Computed values

Calculations on NbO2 (P21/c) with r2SCAN yield an average volume per atom of 11.7 Å³ per atom. When NbO2 (I41/a) is measured, the volume is 11.59 Å³/atom (diffraction).
With r2SCAN+rVV10, we obtain for Rb2AuInI6 (Cm) an average volume per atom of 42.1 Å³ per atom.
With r2SCAN+rVV10, we obtain for Rb2CrI4 (P21/c) a maximum atomic magnetic moment μ_max of 3.71 μ_B, a net magnetization of 0.00 T and a min(E_non-FM) − E_FM of -1 meV per magnetic atom.
Calculations on Li3Be2V2F13 (P312) with r2SCAN yield a density ρ of 2.69 g/cm³, an energy above the lowest-energy combination of other phases of 66 meV atom⁻¹ and a crystal binding energy relative to isolated atoms of 4.92 eV atom⁻¹.
Calculations on NiMnF6 (Fm-3m) with r2SCAN+U yield a calculated direct gap E_g^dir of 2.87 eV.
Calculations on SrY2Al2O7 (I4/mmm) with r2SCAN yield an average volume per atom of 11.1 Å³ per atom.
Calculations on scheelite-type SrCrO4 with r2SCAN yield an E_f of -2.54 eV atom⁻¹. Experiment gives SrCrO4 (monoclinic, P21/c) a formation enthalpy of -1435 kJ/mol.
Calculations on TiTaCS2 (P3m1) with r2SCAN+rVV10 yield a calculated bandgap of 0.00 eV.
With r2SCAN+rVV10, we obtain for rock-salt EuTe a maximum atomic magnetic moment μ_max of 6.89 μ_B, a net magnetization of 1.18 T and a min(E_non-FM) − E_FM of 11 meV per magnetic atom. Experimentally, EuTe (Fm-3m) has an ordered moment of 6.94 μB (NaCl type, for Eu, extrapolated to 0 K).
With PBE, we obtain for Ta3Co (I4/mcm) an average volume per atom of 16.7 Å³ per atom.
Calculations on Ba2Si5Se12 (P1) with HSE06 yield a calculated direct gap E_g^dir of 2.54 eV.
With r2SCAN+rVV10, we obtain for K2BaPtSe5 (P21/m) (no spin) an E_f of -1.12 eV atom⁻¹.
With r2SCAN+rVV10, we obtain for KCu2O4 (C2/m) a density ρ of 3.74 g/cm³, an energy above the lowest-energy combination of other phases of 131 meV atom⁻¹, a crystal binding energy relative to isolated atoms of 3.70 eV atom⁻¹ and a density of states at the Fermi energy of 0.38 per eV per atom.
Calculations on antiperovskite Nd3TlN with PBE yield a density ρ of 8.43 g/cm³, an energy above the lowest-energy combination of other phases of -100 meV atom⁻¹ and a density of states at the Fermi energy of 0.38 per eV per atom.
Calculations on Cs2UO2Br4 (P21/c) with r2SCAN+rVV10 yield a density ρ of 4.82 g/cm³, an energy above the lowest-energy combination of other phases of -53 meV atom⁻¹ and a crystal binding energy relative to isolated atoms of 4.43 eV atom⁻¹.
With r2SCAN+U, we obtain for Cs2MgMnF6 (R3m) a calculated direct gap E_g^dir of 5.10 eV.
Calculations on Hg2ScBr5 (C2/m) with r2SCAN+rVV10 yield a calculated direct gap E_g^dir of 2.27 eV.
With HSE06, we obtain for Fe2OsAs6 (Pnnm) a calculated bandgap of 1.24 eV.
With HSE06, we obtain for delafossite AgRhO2 (R-3m) a calculated bandgap of 2.11 eV. In the lab, AgRhO2 (R-3m) shows a band gap of 1.7 eV (powder, diffuse reflectance).
Calculations on Li2GaAlO4 (C2221) with r2SCAN yield a magnetic moment per atom of 0.00 μ_B/atom.
Calculations on Ni2Al2Si (P3m1) with r2SCAN yield an E_f of -0.60 eV atom⁻¹.
Calculations on SrTh2O2N2 (R-3m) with HSE06 yield a calculated direct gap E_g^dir of 3.21 eV.
Calculations on CrTiN2 (R-3m) with r2SCAN yield an E_f of -1.37 eV atom⁻¹.
Calculations on SrLu2O4 (Cmcm) with r2SCANh yield a calculated direct gap E_g^dir of 4.53 eV, a density ρ of 8.47 g/cm³ and an energy above the lowest-energy combination of other phases of 35 meV atom⁻¹.
With r2SCAN+U, we obtain for BaLaCoPtO6 (R-3) a density ρ of 7.87 g/cm³, an energy above the lowest-energy combination of other phases of 45 meV atom⁻¹ and a density of states at the Fermi energy of 0.32 per eV per atom.
Calculations on NaSrGdCl6 (P3) with r2SCAN+rVV10 yield an average volume per atom of 23.2 Å³ per atom.
Calculations on ThOsI (P-3m1) with r2SCAN+rVV10 yield a density ρ of 9.78 g/cm³, an energy above the lowest-energy combination of other phases of 50 meV atom⁻¹, a crystal binding energy relative to isolated atoms of 6.29 eV atom⁻¹ and a density of states at the Fermi energy of 0.54 per eV per atom.
Calculations on orthorhombic LaTiO3 (Pnma) with r2SCAN yield an E_f of -3.52 eV atom⁻¹.
Calculations on Na6MnCl8 (Fm-3m) with r2SCAN+U (remark: the magnetic order is undecided) yield a magnetic moment per atom of 0.00 μ_B/atom.
With r2SCAN+U, we obtain for Cs3Tl4Fe2F11 (I4/mmm) an average volume per atom of 20.1 Å³ per atom.
With r2SCAN, we obtain for Mn2MoN4 (Fd-3m) an average volume per atom of 10.6 Å³ per atom.
With r2SCAN, we obtain for LuUCN (P4/mmm) a maximum atomic magnetic moment μ_max of 1.05 μ_B, a net magnetization of 0.00 T, an absolute DOS spin polarization at E_F of 0.0 % and a min(E_non-FM) − E_FM of -41 meV per magnetic atom.